Pb2Ru(CN)6 in P-3
functional: HSE06
calculated E_gap: 4.63 eV

rhombohedral HgTeF6 in R3
functional: HSE06
calculated E_gap: 4.17 eV

tetragonal TaH (tantalum hydride) in I-4m2
functional: r²SCAN
calculated E_gap: 0.00 eV

monoclinic Li2TeS3 in P21/c
functional: HSE06
calculated E_gap: 1.89 eV
experiment: optical gap = 1.95 eV (at an unstated temperature, from the optical absorption spectrum)